Computed values

When chalcopyrite zinc germanium diarsenide is calculated with HSE, the calculated energy band gap is 0.99 eV. Experiment gives it a band gap of 1.15 eV.

We ran r²SCAN on tetragonal BaAg2Ge2 (I4/mmm) and found that its volume per atom is 23.0 Å3/atom. Experiment gives it a volume of 22.42 Å³/atom (diffraction).

When trigonal RbPbIrH6 (P3m1) (cell parameters taken from CsPbIrH6) is calculated with GGA-PBEsol, the εs is 18.9.

When Ni2Cu2Al (I4/mmm) (-1% biaxial strain in the (001) plane) is calculated with PET-OMat-S (machine-learned potential), the volume per atom is 11.7 Å3/atom.